DFT results

| compound | symmetry | system | functional | remark | result | observed |
|---|---|---|---|---|---|---|
| Pt2P3N | P21, No. 4 | uniaxial strain ∥ [010]: -3% | PBEsol | - | strain energy per atom 15.08 meV atom⁻¹; uniaxial normal stress (compression negative) -11.82 GPa | - |
| Y2Br4ICl | Cm, No. 8 | - | rVV10 | - | volume 35.2 Å3/atom | - |
| Zr4C2SbP | P-6m2 | - | r2SCAN | - | electrical resistivity at 300 K 93.4 uOhm cm | - |
| Sc2ZnSnO6 | R3, No. 146 | - | r²SCAN+D3(BJ) | without LO-TO splitting | highest Γ-point phonon frequency 657 cm⁻¹ | - |
| ordered Al0.25Ga0.75N | Pm-3m, No. 221 | - | RPA@r²SCAN | - | heat of formation -0.46 eV per atom | - |
| PbSnO3 | R-3, No. 148 | - | HSEsol | - | calculated VBM–CBM gap 4.25 eV | PbSnO3 (Fd-3m): band gap 2.8 eV (powder, UV-vis diffuse reflectance) |
| TaPt3 | Pm-3m | on the lattice of TaRu3 | PBEsol | - | electron-phonon coupling parameter 0.757; electron mean free path at 300 K 2.301 nm | - |
| YInS2 | R3m, No. 160 | - | r2SCAN | - | heat of formation -1.62 eV per atom | - |
| RbKAuBi | P21/m, No. 11 | - | PBEsol | doubtful | harmonic average of the effective mass of holes over crystal directions 1.477 m_e | - |
| C15 TaCr2 | - | - | LAK | - | volume 14.1 Å3/atom | TaCr2 (P63/mmc): volume 14.11 Å³/atom (diffraction) |
| Pb6MgSe7 | I4/mmm, No. 139 | - | PBEsol | - | harmonic average of the effective mass of holes over crystal directions 0.187 m_e | - |
| Ag2NiSnS4 | Fmm2, No. 42 | - | BEEF-vdW | - | near-Fermi-level density of states (DOS, window half-width ≈ 0.4 eV) 0.539 states/eV per atom; largest atomic spin magnetic moment 1.052 μB | - |
| RuIr2Cu | P4/mmm, No. 123 | - | HSE06 | - | Debye temperature Θ_D from the average sound velocity 440.2 K | - |
| SrAuZn2Ge | I4mm, No. 107 | - | AM05 | - | near-Fermi-level density of states (DOS, window half-width ≈ 0.2 eV) 0.307 states/eV per atom | - |
| Sn8SSe3Te4 | R-3m | - | PET-MAD-S 1.6 (machine-learned potential) | without LO-TO splitting | highest Γ-point phonon frequency 132 cm⁻¹ | - |
| CaRhGe3 | I4mm, No. 107 | - | LDA | - | volume 18.5 Å3/atom | - |
| KNaTl2O2 | Cm, No. 8 | - | HSE06 | - | heat of formation -0.90 eV per atom | - |
| MnCo2Al | Fm-3m, No. 225 | ε_biax = +1.2% in the (111) plane | CHGNet 0.3.0 (machine-learned potential) | without LO-TO splitting | highest Γ-point phonon frequency 320 cm⁻¹ | - |
| In3SbTe2 | Immm, No. 71 | lattice fixed to that of Sc3SbTe2 | PBEsol | - | lowest zone-center optical phonon frequency (negative if imaginary) 38.24 cm⁻¹ | - |
| HgSnS2 | P4/mmm | - | rVV10 | - | density 6.739 g/cm3; average nearest-neighbor distance 2.868 angstrom; lattice parameter along the a axis 4.059 angstrom; lattice parameter c 5.735 angstrom; average of the 3 shortest interatomic distances from the Hg site 2.868 angstrom | - |
| VWRhAg | Pmmm, No. 47 | - | MACE-MPA-0 (machine-learned potential) | doubtful: it relaxed to a cell whose proportions differ from the given one's by over 8% | Voigt–Reuss–Hill shear modulus 52.64 GPa; Young's modulus (Voigt–Reuss–Hill average) 145.4 GPa; Poisson's ratio (Hill) 0.381; isotropic aggregate V_P 4.721 km s⁻¹; speed of sound (shear waves, polycrystal) 2.068 km s⁻¹; Debye temperature Θ_D from the average sound velocity 281.7 K | - |
| Ca2MnO3 | Immm, No. 71 | - | rMS-RPBEl | doubtful: it includes the strain energy of another functional's geometry | heat of formation -2.35 eV per atom | - |
| LiTl4Br3I2 | C2/m | - | rev-vdW-DF2 | - | volume 36.6 Å3/atom | - |
| CdAlSbSe | R3m, No. 160 | -3.6% biaxial strain parallel to (0001), zero out-of-plane strain | LDA | - | calculated VBM–CBM gap 0.41 eV | - |